Calculated properties

Experiment gives Na2C2 (I41/acd) a volume of 18.01 Å³/atom (diffraction). Calculations on Na2C2 (sodium carbide) [C2/m, #12] with r²SCAN yield an atomic volume of 18.1 Å3/atom.
With r²SCAN, we obtain for scheelite-type NaReO4 an atomic volume of 13.8 Å3/atom.
Calculations on intermetallic Sc2Mn3Rh [P6_3/mmc, #194] with r²SCAN yield an atomic volume of 16.5 Å3/atom.
Calculations on K2LiAlSb2 (potassium lithium aluminum antimonide) [Ibam, #72] with GGA-PBE yield an atomic volume of 30.6 Å3/atom.
With GGA-PBE, we obtain for D0a TiCu3 an atomic volume of 13.0 Å3/atom.
Experiment gives TbB4 (P4/mbm) a volume of 10.22 Å³/atom (diffraction). With GGA-PBE, we obtain for TbB4 (terbium boride) [P4/mbm, #127] an atomic volume of 10.2 Å3/atom.
Calculations on Hf4Rh7Ga6 [Im-3m] with r²SCAN yield an atomic volume of 15.8 Å3/atom.
With r²SCAN, we obtain for intermetallic Ca5Pd2Pb [I4/mcm, #140] (ISPIN = 1) an atomic volume of 28.4 Å3/atom.
With r²SCAN, we obtain for Ag2Zn3ZrF12 (silver zinc zirconium fluoride) [P4/mmm, #123] an atomic volume of 14.7 Å3/atom.
Experimentally, LaOCl (P4/nmm) has a volume of 19.47 Å³/atom (293 K, diffraction). Calculations on tetragonal LaOCl [P4/nmm] with r²SCAN yield an atomic volume of 19.6 Å3/atom.
Calculations on MgMnFe2As2 (magnesium manganese iron arsenide) [P4mm, #99] with r²SCAN yield an atomic volume of 15.3 Å3/atom.
Calculations on PbHgF6 (lead mercury fluoride) [P312, #149] with r²SCAN yield an atomic volume of 16.0 Å3/atom.
With HSE, we obtain for La2YO4F [R-3m] an atomic volume of 15.8 Å3/atom.
Calculations on UMn2P2 (uranium manganese phosphide) [I4/mmm, #139] with r²SCAN yield an atomic volume of 15.9 Å3/atom.
Calculations on LaMg3N3 (lanthanum magnesium nitride) [P6_3/m, #176] with r²SCAN yield an atomic volume of 15.7 Å3/atom.
Calculations on AgSnTe2 [R-3m] with r²SCAN yield an atomic volume of 27.8 Å3/atom.
Calculations on Rb2PdI5Br [Fmm2, #42] with r²SCAN+rVV10 yield an atomic volume of 37.2 Å3/atom.
With r²SCAN, we obtain for Sc7Cl12 (scandium chloride) [R3, #146] an atomic volume of 23.0 Å3/atom.
With GGA-PBE, we obtain for Na3SbO3 [P-3] an atomic volume of 18.3 Å3/atom.
With HSEsol, we obtain for K2SiP2 [Ibam, #72] an atomic volume of 26.5 Å3/atom.
In experiments on CoV2O6 (C2), the volume is 11.12 Å³/atom (diffraction). Calculations on monoclinic CoV2O6 with r²SCAN+U+rVV10 yield an atomic volume of 10.8 Å3/atom.
Calculations on KMoOCl4 [P4, #75] with r²SCAN+U+rVV10 yield an atomic volume of 25.3 Å3/atom.
Calculations on CuMnSeI [P4/nmm, #129] with GGA-PBE yield an atomic volume of 28.8 Å3/atom.
Calculations on P4S16 [P-1, #2] with r²SCAN+D3 yield an atomic volume of 25.9 Å3/atom.